Computed values

Formula, Symmetry, System, Functional, Result, measured
PbAg2BeO4, I-4, -, v2-sregTM, D(E) averaged from about 0.2 eV below to about 0.2 eV above EF 0.432 states/eV per atom, -
VNb2TaC4, Pmmm, -, hybrid DFT (HSE06), D(E) averaged from about 0.2 eV below to about 0.2 eV above EF 0.319 states/eV per atom, -
ZnCu2Mg, Cmmm, on the lattice of MgPd2Zn, hybrid DFT (HSE06), D(E) averaged from about 0.2 eV below to about 0.2 eV above EF 0.221 states/eV per atom; average Fermi velocity 13.78 10⁵ m/s, -
TiTaNb2, Pmmm, -, DFT (LDA), D(E) averaged from about 0.2 eV below to about 0.2 eV above EF 1.562 states/eV per atom; average Fermi velocity 4.209 10⁵ m/s, -
ZnNiPtHf, F-43m, -, DFT (r2SCAN), D(E) averaged from about 0.2 eV below to about 0.2 eV above EF 0.529 states/eV per atom; average Fermi velocity 5.478 10⁵ m/s, -
YMg2Sr, P4/mmm, -, vdW-DF3-opt2, D(E) averaged from about 0.2 eV below to about 0.2 eV above EF 1.066 states/eV per atom; average Fermi velocity 2.631 10⁵ m/s; Voigt–Reuss–Hill shear modulus 15.87 GPa; Young's modulus E in the Hill approximation 40.39 GPa; c11 38.36 GPa; c12 26.56 GPa, -
NbTa3C2N2, Pmm2, -, r²SCAN-L, D(E) averaged from about 0.2 eV below to about 0.2 eV above EF 0.538 states/eV per atom, -
ScCo2Sn, Fm-3m, +3% biaxial strain in the (001) plane, DFT (PBEsol), "D(E) averaged from about 0.2 eV below to about 0.2 eV above EF 0.438 states/eV per atom; average Fermi velocity 3.607 10⁵ m/s; DOS spin polarization near EF 72.41 %; maximum local spin moment 0.636 Bohr magnetons; strain energy per atom 19.80 meV per atom; average in-plane normal stress (+ tensile, − compressive) 7.072 GPa", "unstrained ScCo2Sn (Fm-3m): ordered moment = 0.55 μB (for Co, magnetization at 5 K)"
Co2CdP2, I4/mmm, -0.75% biaxial strain in the (100) plane, DFT (PBEsol), "D(E) averaged from about 0.2 eV below to about 0.2 eV above EF 0.601 states/eV per atom; strain energy per atom 1.294 meV per atom; average in-plane normal stress (+ tensile, − compressive) -2.075 GPa", -
Zn6ScY, P4/mmm, -, DFT (PBEsol), D(E) averaged from about 0.2 eV below to about 0.2 eV above EF 0.312 states/eV per atom, -
A15 vanadium-gallium, -, on the lattice of V3Al, hybrid DFT (HSE06), D(E) averaged from about 0.2 eV below to about 0.2 eV above EF 0.610 states/eV per atom; DOS spin polarization near EF -66.82 %, -
NiCaGeSi2, I4mm, -, SCAN, D(E) averaged from about 0.2 eV below to about 0.2 eV above EF 0.267 states/eV per atom, -
RuTiWTa, F-43m, -, AM05, D(E) averaged from about 0.2 eV below to about 0.2 eV above EF 0.544 states/eV per atom; average Fermi velocity 4.706 10⁵ m/s, -
Ta2VN3, Cm, -, hybrid DFT (HSE06), D(E) averaged from about 0.2 eV below to about 0.2 eV above EF 0.037 states/eV per atom, -
PbNi5, R32, -, DFT (PBEsol), D(E) averaged from about 0.2 eV below to about 0.2 eV above EF 1.411 states/eV per atom; DOS spin polarization near EF -21.01 %; Voigt–Reuss–Hill shear modulus 57.88 GPa; Young's modulus E in the Hill approximation 157.2 GPa; c11 272.1 GPa; c12 160.2 GPa, -
GaIrHf, F-43m, on the lattice of HfIrSn, vdW-DF2, D(E) averaged from about 0.2 eV below to about 0.2 eV above EF 1.806 states/eV per atom; average Fermi velocity 1.925 10⁵ m/s, -
Au3Mo, P63/mmc, -, DFT (PBEsol), D(E) averaged from about 0.2 eV below to about 0.2 eV above EF 1.017 states/eV per atom; Voigt–Reuss–Hill shear modulus 49.50 GPa; Young's modulus E in the Hill approximation 137.1 GPa; c11 237.8 GPa; c12 186.2 GPa; c13 146.0 GPa, -
Zr6N, P-31m, -, LDA (VWN), D(E) averaged from about 0.2 eV below to about 0.2 eV above EF 0.955 states/eV per atom, -
LiSrBa, I4mm, -, HISS, D(E) averaged from about 0.2 eV below to about 0.2 eV above EF 1.059 states/eV per atom, -
HfZrPb, P4/nmm, -, r²SCAN+SOC, D(E) averaged from about 0.2 eV below to about 0.2 eV above EF 0.685 states/eV per atom, -
C2SiGe3, Cm, -, hybrid DFT (HSE06), D(E) averaged from about 0.2 eV below to about 0.2 eV above EF 0.122 states/eV per atom, -
W3Nb, Immm, -, LAK, D(E) averaged from about 0.2 eV below to about 0.2 eV above EF 0.364 states/eV per atom; E − E(Fm-3m) 4.82 meV per atom, -
tau-manganese aluminum, P4/mmm, "+1% uniaxial strain along [100], other dimensions held", HISS, D(E) averaged from about 0.2 eV below to about 0.2 eV above EF 0.309 states/eV per atom; DOS spin polarization near EF -5.82 %; maximum local spin moment 4.354 Bohr magnetons, "unstrained MnAl (τ, P4/mmm): ordered moment = 1.94 μB (for Mn)"
Al2Pt4HfY, P-6m2, -, DFT (PBEsol), D(E) averaged from about 0.2 eV below to about 0.2 eV above EF 0.550 states/eV per atom; Voigt–Reuss–Hill shear modulus 58.38 GPa; Young's modulus E in the Hill approximation 156.6 GPa; c11 253.2 GPa; c12 149.4 GPa; c13 109.8 GPa, -
Cu2RhMg, P4/mmm, -, DFT (PBEsol), D(E) averaged from about 0.2 eV below to about 0.2 eV above EF 0.544 states/eV per atom; average Fermi velocity 4.554 10⁵ m/s; Voigt–Reuss–Hill shear modulus 57.43 GPa; Young's modulus E in the Hill approximation 152.1 GPa; c11 177.3 GPa; c12 127.6 GPa, -
Ag2CuAu3, C2/m, "+3% uniaxial strain along [010], other dimensions held", rev-vdW-DF2, D(E) averaged from about 0.2 eV below to about 0.2 eV above EF 0.280 states/eV per atom, -
AlCuMn, P4/nmm, -, DFT (PBEsol), D(E) averaged from about 0.2 eV below to about 0.2 eV above EF 0.629 states/eV per atom; Voigt–Reuss–Hill shear modulus 89.59 GPa; Young's modulus E in the Hill approximation 230.2 GPa; c11 277.6 GPa; c12 130.1 GPa; c13 153.5 GPa, -
Ti3InN, Cmmm, -, DFT (LDA), D(E) averaged from about 0.2 eV below to about 0.2 eV above EF 0.707 states/eV per atom, -
TaSrN2, R-3m, on the lattice of CaTaN2, DFT (r2SCAN), "D(E) averaged from about 0.2 eV below to about 0.2 eV above EF 0.323 states/eV per atom; average Fermi velocity 5.948 10⁵ m/s; direction-averaged Drude plasma frequency 5.388 eV; Drude plasma frequency for light polarized in the basal plane 5.662 eV; bare c-axis plasma frequency ωp,c 4.793 eV; mean ρ0 × λ over crystal directions 11.35 10⁻¹⁶ Ω m²", -
GaPtSi, F-43m, -, SG4, D(E) averaged from about 0.2 eV below to about 0.2 eV above EF 0.340 states/eV per atom; average Fermi velocity 9.180 10⁵ m/s; Voigt–Reuss–Hill shear modulus 22.92 GPa; Young's modulus E in the Hill approximation 65.46 GPa; c11 174.2 GPa; c12 140.8 GPa, -
InZnCuBa, R3m, -, DFT (PBEsol), D(E) averaged from about 0.2 eV below to about 0.2 eV above EF 0.689 states/eV per atom; average Fermi velocity 4.209 10⁵ m/s; Voigt–Reuss–Hill shear modulus 19.22 GPa; Young's modulus E in the Hill approximation 50.44 GPa; c11 87.78 GPa; c12 31.96 GPa, -
inverse perovskite InLa3O, -, -, mBEEF, D(E) averaged from about 0.2 eV below to about 0.2 eV above EF 0.631 states/eV per atom, -